Q: What does PBE give for BiRuO$_3$ in R3c?
A: The lattice constant a is 5.793 Å, the lattice constant c is 12.75 Å, the density is 9.628 g/cm³, the mean distance to the nearest neighbour is 2.128 Å and the shortest distance between two atoms is 2.065 Å.

Q: What does PBE give for the $\mathrm{P_{As}}$ defect (site 1 of 2) in MgH$_4$As$_2$O$_8$ in P$\bar{1}$ (1 in 4)?
A: The lattice constant a is 5.525 Å, the lattice constant b is 8.321 Å, the lattice constant c is 9.049 Å, the mean distance from the doped site to its 4 nearest neighbours is 1.553 Å and the change in volume per atom is -2.134 %.

Task: estimate the PBE result for the $\mathrm{Ta_{Nb}}$ defect (site 1 of 2) in NbTiSiGe in Pmmm (25% Ta).
Answer: lattice constant a 3.619 Å, lattice constant b 4.648 Å, lattice constant c 7.581 Å, mean distance from the doped site to its 12 nearest neighbours 2.857 Å and change in volume per atom -0.144 %

Task: estimate the PBE result for the $\mathrm{Zr_{W}}$ defect in tetragonal tungsten disilicide (1 in 9).
Answer: lattice constant a 3.247 Å, lattice constant c 7.950 Å, mean distance from the doped site to its 10 nearest neighbours 2.689 Å and change in volume per atom 2.118 %

Q: What does PBE+D3(BJ) give for TiSnSe$_4$ in P3m1?
A: The lattice constant a is 3.672 Å and the lattice constant c is 12.03 Å.

Q: What does PBEsol give for the $\mathrm{Zr_{Sc}}$ defect (site 1 of 2) in Sc$_4$AlN$_5$ in R$\bar{3}$m (25% Zr)?
A: The lattice constant a is 3.121 Å, the lattice constant c is 38.12 Å, the mean distance from the doped site to its 6 nearest neighbours is 2.240 Å and the change in volume per atom is 1.310 %.

Q: What does PBEsol give for LiNb2O5 in Pmmn?
A: The lattice constant a is 4.051 Å, the lattice constant b is 12.12 Å, the lattice constant c is 3.954 Å, the density is 4.668 g/cm³, the mean distance to the nearest neighbour is 1.913 Å and the shortest distance between two atoms is 1.802 Å.

Task: estimate the PBE result for the $\mathrm{F_{O}}$ defect in cubic perovskite STO (1 in 24).
Answer: lattice constant a 3.941 Å, mean distance from the doped site to its 2 nearest neighbours 2.087 Å and change in volume per atom 0.593 %

Q: What does PBEsol give for the $\mathrm{Al_{Co}}$ defect in Fe$_6$CoPt in P4/mmm (1 in 4)?
A: The lattice constant a is 4.046 Å, the lattice constant c is 5.783 Å, the mean distance from the doped site to its 8 nearest neighbours is 2.490 Å and the change in volume per atom is 0.453 %.

Q: What does rev-vdW-DF2 give for monoclinic Ge4SSeTe2 in #6?
A: The lattice constant a is 4.458 Å, the lattice constant b is 4.012 Å, the lattice constant c is 11.39 Å, the density is 5.353 g/cm³, the mean distance to the nearest neighbour is 2.582 Å and the β of the conventional cell is 90.65 °.

Task: estimate the PBEsol result for Si substituting for Al (site 2 of 2) in GaAlN2 in P3m1 (under +1.6% of biaxial strain in the (0001) plane, 1 in 8).
Answer: lattice constant a 3.197 Å, lattice constant c 10.12 Å, mean distance from the doped site to its 4 nearest neighbours 1.809 Å and change in volume per atom 0.204 %

Q: What does r2SCAN give for Cl substituting for S (site 4 of 8) in Cd3Zn5S8 in P3m1 (12.5% Cl)?
A: The lattice constant a is 3.946 Å, the lattice constant c is 26.76 Å, the mean distance from the doped site to its 4 nearest neighbours is 2.656 Å and the change in volume per atom is 4.120 %.

Task: estimate the PBE result for the $\mathrm{N_{O}}$ defect (site 3 of 4) in titania(B) in C2/m (12.5% N).
Answer: lattice constant a 12.29 Å, lattice constant b 3.744 Å, lattice constant c 6.723 Å, mean distance from the doped site to its 2 nearest neighbours 1.888 Å and change in volume per atom 1.720 %

Task: estimate the rVV10 result for Fe2SSe in P21/m (remark: doubtful).
Answer: lattice constant a 5.306 Å, lattice constant b 3.664 Å, lattice constant c 7.293 Å, density 5.219 g/cm³, mean distance to the nearest neighbour 2.209 Å and β of the conventional cell 91.56 °

Task: estimate the PBEsol result for orthorhombic cesium lead tribromide in Pnma.
Answer: lattice constant a 9.690 Å, lattice constant b 4.545 Å, lattice constant c 16.67 Å, density 5.246 g/cm³, mean distance to the nearest neighbour 3.085 Å and shortest distance between two atoms 2.855 Å
Experiment gives it a = 8.258 Å (powder XRD, on the paper's own axes) and a density of 4.87 g/cm³ (orthorhombic, 300 K).

Task: estimate the PBE result for the $\mathrm{Zr_{Ta}}$ defect in TaCuS$_2$ in P6$_3$mc (1 in 8).
Answer: lattice constant a 3.412 Å, lattice constant c 13.23 Å, mean distance from the doped site to its 6 nearest neighbours 2.558 Å and change in volume per atom 1.347 %

Q: What does rev-vdW-DF2 give for TaWSe$_4$ in P$\bar{6}$m2?
A: The lattice constant a is 3.376 Å and the lattice constant c is 12.99 Å.

Task: estimate the LDA result for the $\mathrm{Sn_{W}}$ defect (site 2 of 2) in WMoN$_2$ in P3m1 (12.5% Sn).
Answer: lattice constant a 2.830 Å, lattice constant c 11.55 Å, mean distance from the doped site to its 6 nearest neighbours 2.372 Å and change in volume per atom 2.144 %

Task: estimate the PBEsol result for Zr$_2$CN in R$\bar{3}$m.
Answer: lattice constant a 3.264 Å and lattice constant c 15.99 Å

Q: What does PBEsol give for In$_4$Al$_3$P$_5$As$_2$ in Cm?
A: The lattice constant a is 7.053 Å, the lattice constant b is 4.072 Å and the lattice constant c is 23.42 Å.

Q: What does PBEsol give for YAlSi in Cmcm?
A: The lattice constant a is 3.979 Å, the lattice constant b is 10.19 Å, the lattice constant c is 5.671 Å, the density is 4.158 g/cm³, the mean distance to the nearest neighbour is 2.725 Å and the shortest distance between two atoms is 2.643 Å.
In the lab, YAlSi (Cmcm) shows a = 3.995, b = 10.298, c = 5.708 Å (diffraction, on the paper's own axes).

Task: estimate the r2SCAN result for S substituting for N in VN in P63/mmc (12.5% S).
Answer: lattice constant a 2.815 Å, lattice constant c 5.372 Å, mean distance from the doped site to its 6 nearest neighbours 2.227 Å and change in volume per atom 6.938 %

Task: estimate the PBE result for wolframite indium niobate.
Answer: lattice constant a 4.896 Å, lattice constant b 5.875 Å, lattice constant c 5.202 Å, density 6.032 g/cm³, mean distance to the nearest neighbour 1.968 Å and β of the conventional cell 91.05 °
When it is measured, a = 4.836, b = 5.771, c = 5.144 Å (powder X-ray diffraction, on the paper's own axes).

Q: What does r2SCAN give for TiNb$_2$TaC$_4$ in P2/m?
A: The lattice constant a is 5.435 Å, the lattice constant b is 3.139 Å and the lattice constant c is 5.447 Å.

Task: estimate the r2SCAN result for Te substituting for As in Sr4As2O in I4/mmm (1 in 10).
Answer: lattice constant a 4.871 Å, lattice constant c 16.42 Å, mean distance from the doped site to its 9 nearest neighbours 3.492 Å and change in volume per atom 0.930 %

Task: estimate the PBE+D3(BJ) result for HfSe2 in P-3m1 (under -0.5% of biaxial strain in the (0001) plane).
Answer: lattice constant a 3.697 Å and lattice constant c 6.093 Å
In experiments on unstrained HfSe2 (CdI2 type, P-3m1), a = 3.748 Å.

Q: What does PBE give for the $\mathrm{Si_{B}}$ defect in AlBAs$_2$ in P$\bar{4}$m2 (12.5% Si)?
A: The lattice constant a is 3.740 Å, the lattice constant c is 5.446 Å, the mean distance from the doped site to its 4 nearest neighbours is 2.441 Å and the change in volume per atom is 2.753 %.

Task: estimate the PBEsol result for Pb$_2$ScNbO$_6$ (lead scandium niobate) in Amm2.
Answer: lattice constant a 8.030 Å, lattice constant b 5.792 Å and lattice constant c 5.894 Å

Q: What does r2SCAN give for silicon-III?
A: The lattice constant a is 6.643 Å, the density is 2.546 g/cm³, the mean distance to the nearest neighbour is 2.318 Å and the mean distance from Si to its 4 nearest neighbours is 2.374 Å.
Experimentally, it has a = 6.636 Å (bc8) and a density of 2.559 g/cm³ (Si-III (gamma), cubic, metastable, after pressure release).

Q: What does PBEsol give for the $\mathrm{Ge_{Al}}$ defect (site 2 of 2) in In$_3$GaAl$_2$N$_6$ in Cm (1 in 6)?
A: The lattice constant a is 12.27 Å, the lattice constant b is 3.321 Å, the lattice constant c is 7.991 Å, the mean distance from the doped site to its 4 nearest neighbours is 1.922 Å and the change in volume per atom is 0.977 %.

Q: What does LDA give for AuCuO in Cmme (remark: doubtful)?
A: The lattice constant a is 6.020 Å and the lattice constant b is 6.843 Å.

Task: estimate the PBE result for alpha-titanium in P6$_3$/mmc.
Answer: lattice constant a 2.941 Å, lattice constant c 4.650 Å, density 4.565 g/cm³, mean distance to the nearest neighbour 2.879 Å and shortest distance between two atoms 2.879 Å
Experimentally, it has a = 2.95, c = 4.68 Å (hcp, 298 K) and a density of 4.5 g/cm³ (wire).